First-principles data

When Ge2SSe (alloy, Pnma) is measured, the ionisation energy is 5.6 eV (XPS). At the DFT-PBEsol level, a freestanding sheet of Ge2SSe (P2_1/m, no. 11) (3L) shows an E_vac − E_VBM of 4.74 eV.
At the DFT-r2SCAN level, delafossite CuRhO2 (11-20) (thickness t = 9.2 Å) shows an average distance from each atom to its closest neighbor of 1.873 Å, a film thickness measured between the outermost atomic centers of 7.573 Å and a min. internuclear distance of 1.809 Å.
At the DFT-PBEsol level, rock salt LuBi shows a density of electronic states g(E) within roughly 0.2 eV on either side of the Fermi level of 0.153 states/eV per atom and an avg. Fermi velocity vF of 7.530 10⁵ m/s.
At the optB88-vdW level, TiSi2-type TiGe2 (010) (thickness t = 8.5 Å) shows a density of electronic states g(E) within roughly 0.2 eV on either side of the Fermi level of 0.537 states/eV per atom.
At the DFT-r2SCAN level, In2Si25C27 (Imm2, no. 44) (close dopant pair) shows an E_int of the pair (< 0 for attraction) of -0.365 eV.
At the LAK level, a neutral Fe interstitial in Zr2Fe (I4/mcm) (24-atom cell, Fe-rich) (remark: doubtful: it includes the strain energy of another functional's geometry) shows an energy of formation of 2.03 eV.
At the DFT-HSE06 level, Se substituting for S in marcasite FeS2 (Pnnm) (1 in 16) shows a computed largest energy gap near the Fermi level of 2.292 eV and a computed gap between the highest occupied and lowest unoccupied levels of 2.292 eV.
According to TPSS, a neutral vacant O site (VO) (next to 1 Ge and 2 Sn) in SnGeO4 (P2_1/c, no. 14) (supercell size: 24 atoms, reference: pure elements) (remark: doubtful: it includes the strain energy of another functional's geometry) has an energy of formation of 3.68 eV.
In the lab, ZnCl2 (P21/c) shows a volume of 25.10 Å³/atom (diffraction). According to DFT-PBEsol, delta-ZnCl2 has a cell volume per atom of 24.9 Å3/atom.
According to PET-OMat-S (machine-learned potential), a neutral Ir-on-Pt antisite defect (IrPt) in Ir2PtNiSi4 (Pm, no. 6) (supercell size: 32 atoms, reference: pure elements) has an energy of formation of 0.03 eV.
According to r2SCAN+rVV10, a freestanding sheet of Mo2SeTe3 (Pm, no. 6) (1 monolayer) has a density of electronic states g(E) within roughly 0.2 eV on either side of the Fermi level of 0.262 states/eV per atom.
At the PW91 level, Au3CuSn4 (100) (C2/m, no. 12) (thickness t = 16.2 Å) shows a work function φ of 4.18 eV.